Simulation summary

| crystal | space group | system | functional | remark | result | observed |
|---|---|---|---|---|---|---|
| hexagonal RhCo | P-6m2 | - | DFT-PBEsol | - | magnetization M 1.0 Bohr magnetons per atom | - |
| hexagonal InTaC2 | P63mc | - | DFT-PBE | without LO-TO splitting | maximum zone-center phonon frequency (no LO-TO splitting) 849 cm-1 | - |
| hexagonal AlB3N2P2 | P-6m2 | - | DFT (LDA) | without LO-TO splitting | maximum zone-center phonon frequency (no LO-TO splitting) 1170 cm-1 | - |
| NaCl-type NaI | - | - | revPBE | - | volume 37 Å³ per atom | volume 33.90 Å³/atom (diffraction) |
| MgZn3O4 | P-4m2 | +3% uniaxial strain along [110] | rigid-ion Morse (force field) | without LO-TO splitting | maximum zone-center phonon frequency (no LO-TO splitting) 666 cm-1 | - |
| wurtzite ZnS | P63mc | started as wurtzite | PBE+D3(BJ) | - | calculated Eg^dir 2.449 eV | band gap 3.91 eV (2H, 2 K, gap at Gamma) |
| In6P5N | P31m | on the lattice of In6As5N | DFT-r2SCAN | - | mean NN distance 2.457 Å; mean distance between the phosphorus site and the 4 closest atoms 2.627 Å | - |
| rhombohedral K3NaCrCl6 | R-3m | at 4 GPa | DFT-PBEsol | - | electronic DOS in a window of about ±0.4 eV centered on the Fermi energy 0.214 states/eV per atom; spin polarisation near the Fermi level 100 %; largest on-site spin moment 3.571 Bohr magnetons | - |
| rhombohedral SnSi4C3Ge2 | R3m | at 4 GPa | WC | - | electronic DOS in a window of about ±0.2 eV centered on the Fermi energy 0.128 states/eV per atom | - |
| SnTi3Te8 | P-4 | - | DFT-r2SCAN | doubtful: it includes the strain energy of another functional's geometry | formation energy per atom -0.4 eV per atom | - |
| tetragonal LaOCl | P4/nmm | - | PET-OMat-S+D3(BJ) (machine-learned potential) | - | frequency of the lowest Γ-point optical mode (negative values denote imaginary frequencies) 112.0 cm-1 | - |
| WS2 | P63/mmc | +1% biaxial strain in the (0001) plane | DFT (LDA) | - | volume 17 Å³ per atom | unstrained WS2 (P63/mmc): volume 17.68 Å³/atom (diffraction) |
| tetragonal BaAl2SnO6 | I-42m | - | DFT-r2SCAN | - | volume 11 Å³ per atom | - |
| hexagonal NbP | P-6m2 | - | DFT-PBE | without LO-TO splitting | maximum zone-center phonon frequency (no LO-TO splitting) 359 cm-1 | NbP (non-centrosymmetric body-centred tetragonal (NbAs type), I41md): highest zone-centre phonon 389.2 cm⁻¹ (single crystal, 300 K, polarized micro-Raman) |
| ilmenite-type ZnTiO3 | R-3 | -2.4% biaxial strain in the (11-20) plane | DFT-PBEsol | - | c 13.50 Å; ρ 5.378 g/cc; mean NN distance 1.887 Å; distance from titanium to the closest atom in its first coordination shell 1.852 Å; distance from Ti to its farthest first-shell neighbor 2.072 Å; strain component in the direction normal to (11-20) 2.134 % | unstrained ZnTiO3 (R-3): density 5.12 g/cm³ (298 K); unstrained ZnTiO3 (ilmenite, R-3): a = 5.079, c = 13.927 Å |
| rhombohedral CsLuF4 | R-3m | - | DFT-PBE | - | hole effective mass (harmonic mean over directions) 3.351 mₑ | - |